Na2HgOCl2 [Cmcm] was studied in r2SCAN+rVV10, where its volume per atom equals 23.5 Å³ per atom.

Within r2SCAN, AgCuSe4 [No. 13] is found to have a volume per atom of 22.4 Å³ per atom.

La5ZnGa4 [No. 123] was studied in r2SCAN, where its volume per atom equals 26.8 Å³ per atom.

VSiTe3 [P-1] was studied in r2SCAN+rVV10, where its volume per atom equals 27.6 Å³ per atom.

Within r2SCAN, MgCuAu14 [No. 123] is found to have a volume per atom of 17.1 Å³ per atom.

Remeika phase La3Rh4Sn13 was studied in r2SCAN, where its volume per atom equals 23.6 Å³ per atom. Experiment gives it a volume of 23.14 Å³/atom (diffraction).

Within r2SCAN, La4ZnAl3 [No. 166] is found to have a volume per atom of 27.5 Å³ per atom.

Within r2SCAN, CaNiIr2Ga4 [R-3m] is found to have a volume per atom of 16.6 Å³ per atom.

Within r2SCAN, PtSi [No. 129] is found to have a volume per atom of 14.5 Å³ per atom. As measured, PtSi (Pnma) has a volume of 14.79 Å³/atom (diffraction).

C8H14CdCl2N6O2 [No. 2] was studied in r2SCAN+rVV10, where its volume per atom equals 10.0 Å³ per atom.

La3Ni2Al2 [No. 57] was studied in r2SCAN, where its volume per atom equals 23.1 Å³ per atom.

Ir2ZnSn2 [No. 71] was studied in r2SCAN, where its volume per atom equals 17.7 Å³ per atom.